## InHgScC2 (P-4m2)
TPSS results
volume per atom: 18.0 Å3/atom

## ordered Na0.5Li0.5BiO3 (R3)
GGA-PBEsol results
conduction-band effective mass: 0.35 m_0

## GaInO3 (R3m), on the lattice of InAlO3
vdW-DF-C09 results
remark: doubtful
density of states N(E) averaged over approximately E_F ± 0.2 eV: 0.171 states/eV per atom

## AsNbSe4, two-dimensional crystal
DFT-LDA results
remark: doubtful
work function Φ: 5.49 eV

## WP (Fm-3m), at 2.5 GPa
optB86b-vdW results
volume per atom: 15.0 Å3/atom
experimental value: WP (Pnma) at ambient pressure: volume 14.39 Å³/atom (diffraction)

## NiPdGe2 (P21/m), -0.75% uniaxial strain along [010]
GGA-PBEsol results
calculated electronic band gap: 0.00 eV

## CSi15 (Amm2)
GGA-PBEsol results
volume per atom: 18.6 Å3/atom

## MnIrB2P2 (P1)
r²SCAN results
remark: doubtful: it includes the strain energy of another functional's geometry
formation energy: -0.04 eV/atom

## SrScCu10 (P6/mmm)
RPBE results
density of states N(E) averaged over approximately E_F ± 0.4 eV: 0.506 states/eV per atom

## CrCuBaF7 (C2)
r²SCAN results
total magnetic moment per atom: 0.20 μ_B/atom

## NbTi2N3 (Pmmm), +0.75% shear strain between [001] and [010]
vdW-DF results
density of states N(E) averaged over approximately E_F ± 0.4 eV: 0.451 states/eV per atom

## HfAl2CaO6 (R32), at 12 GPa
GGA-PBEsol results
relative volume variation: -5.316 %

## WTaTe4 (P-6m2), +2.25% shear strain between [1-100] and [0001]
DFT-LDA results
density of states N(E) averaged over approximately E_F ± 0.2 eV: 0.532 states/eV per atom

## WTaS2Te2 (Cm)
optB88-vdW results
density of states N(E) averaged over approximately E_F ± 0.2 eV: 0.632 states/eV per atom

## HfGeSi4N8 (R3m), -1% biaxial strain in the (10-10) plane
DFT-LDA results
c: 13.92 angstrom
mass density: 6.171 g/cm³
mean nearest-neighbour distance: 1.842 angstrom
shortest Hf–neighbor distance in the first coordination shell: 2.044 angstrom
distance from hafnium to the furthest atom in its first coordination sphere: 2.090 angstrom
ε_zz (z normal to the (10-10) plane): 0.581 %

## VN (Fm-3m)
GGA-PBE results
formation energy: -1.05 eV/atom
experimental value: formation enthalpy -217.3 kJ/mol (B1)